First-principles data

- MgSn4ZnO6, neutral Sn vacancy (V(Sn)) (site 1 of 4) in a sheet, 36-atom supercell: r2SCAN (remark: doubtful) ionization energy 5.28 eV
- UNI (space group P4/nmm), sheet, layer number N = 1: HSE06+D3(BJ) ionization energy 4.80 eV
- ceria (CeO2) (space group Fm-3m), (110) surface plane, thickness t = 9.5 Å: HSE06 ionization energy 5.62 eV; vs expt.: CeO2 (Fm-3m): ionisation energy = 7.55 eV (film, (111) face, photoelectron spectroscopy)
- YSc4N5 (space group I4/m), (100) surface, 14.4 Å film: r2SCAN ionization energy 3.60 eV
- ZnAlAsS (space group R3m), (11-20) surface plane, thickness t = 3.9 Å: N12 ionization energy 5.63 eV
- Ti3InS6 (space group R-3), (11-20) surface, 5.8 Å film: HSE06 ionization energy 4.75 eV
- MgBiO3 (space group R-3), (11-20) surface plane, thickness t = 8.4 Å: r2SCAN ionization energy 6.20 eV
- Cs2AuBr7 (space group I4/mmm), (100) surface plane, thickness t = 8.0 Å: HSE06 ionization energy 7.10 eV